First-principles data

ilmenite TiSnO₃, Sn vacancy, in the growth environment that most promotes this defect
functional: r2SCAN+rVV10 with HSE06 band edges
formation energy with Fermi level at valence band top (charge 0): 2.86 eV
formation energy with Fermi level at valence band top (charge -1): 2.87 eV
formation energy with Fermi level at valence band top (charge -2): 2.93 eV

K2LiInAs2 [Cmce], Ba on K's site, site 8f at 0 0.17 0.73
functional: r2SCAN+rVV10 with HSE06 band edges
transition level above valence band (+1/0): 1.40 eV
transition level below conduction band (+1/0): 0.02 eV

Ga2TeS4 [I4/m], interstitial H
functional: r2SCAN+rVV10 with HSE06 band edges
remark: further charges may be stable
transition level above valence band (+1/-1): 1.55 eV
transition level below conduction band (+1/-1): 1.04 eV

monoclinic ZrO2 [P21/c], Ge on Zr's site next to N on O's site
functional: r²SCAN
lowest energy found relative to the nearest pair (charge -1, 3.88 Å apart): 0.33 eV
lowest energy found relative to the nearest pair (charge -1, 4.05 Å apart): 0.47 eV
lowest energy found relative to the nearest pair (charge -1, 4.27 Å apart): 0.30 eV
lowest energy found relative to the nearest pair (charge -1, 4.4 Å apart): 0.36 eV
lowest energy found relative to the nearest pair (charge -1, 4.47 Å apart): 0.46 eV
lowest energy found relative to the nearest pair (charge -1, 4.52 Å apart): 0.28 eV

monoclinic Al₂Ge₂O₇ [C2/c]
functional: r²SCAN
volume: 11.5 Å³/atom
lab value: volume = 11.39 Å³/atom (diffraction)

orthorhombic ScPtZn [Cmcm], (001) surface, outermost layer half a layer of Zn, subsurface ScPt
functional: r²SCAN
surface energy: 1.52 J/m2

Sc6Sn2O [Fm-3m], (110) surface, ending in half a plane of Sc over Sc2Sn2O
functional: r²SCAN
tensile surface stress averaged over directions: 0.7 N/m

tetragonal strontium magnesium tungstate (Sr₂MgWO₆) [I4/m], Nb-on-W substitution
functional: r2SCAN with HSE06 band edges
unpaired electrons (charge +1): 0.00
unpaired electrons (charge 0): 1
unpaired electrons (charge -1): 0.00

hexagonal Zr₅Sn₃Si [P6₃/mcm], (0001) surface, outermost layer half a layer of Zr₂Si, subsurface Zr₃Sn₃
functional: r²SCAN
work function: 3.46 eV

1T-hafnium disulfide [P3̄m1], P-on-S substitution
functional: DD-RSH-CAM
transition level above valence band (0/-1): 0.73 eV
transition level below conduction band (0/-1): 1.38 eV

triclinic C₁₆H₁₄CuIN₂S₃ [P1̄], H vacancy, crystallographic site 2i, (x, y, z) = (0.18, 0.92, 0.2)
functional: r2SCAN+rVV10 with HSE06 band edges
remark: further charges may be stable
transition level above valence band (0/-1): 1.76 eV
transition level below conduction band (0/-1): 1.22 eV

orthorhombic bismuth(III) selenide [Pnma], vanadium-on-Bi substitution, 4c site (0.34, 0.25, 0.96), most favorable growth conditions for this defect
functional: r2SCAN+rVV10 with HSE06 band edges
formation energy with Fermi level at valence band top (charge +2): 0.21 eV
formation energy with Fermi level at valence band top (charge +1): 0.60 eV
formation energy with Fermi level at valence band top (charge 0): 1.20 eV
formation energy with Fermi level at valence band top (charge -1): 2.16 eV

tetragonal TaW₃ [P4/mmm], Ta/W site exchange, charge: 0
functional: r²SCAN
energy to exchange two nearby atoms: -0.01 eV

alpha-Al2O3 [R-3c], Ga on Al's site next to Mg on Al's site
functional: PBE0
remark: some electrons of Ga_Al–Mg_Al(-3) may be the host's own
transition level above valence band (-1/-3): 8.25 eV

monoclinic KBaYSi₂O₇ [P2₁/c], Sr-on-K substitution, in the growth environment that most promotes this defect
functional: r2SCAN with HSE06 band edges
remark: further charges may be stable
formation energy with Fermi level at valence band top (charge +1): -3.90 eV

tetragonal GdFe₄Al₈ [I4/mmm], (101) surface, outermost layer Al, subsurface Al and Fe₂Al₂ and, on the other side, outermost layer GdFe₂Al₂, subsurface Al
functional: r²SCAN
mean surface energy: 1.84 J/m²
mean tensile surface stress averaged over directions: 0.6 N/m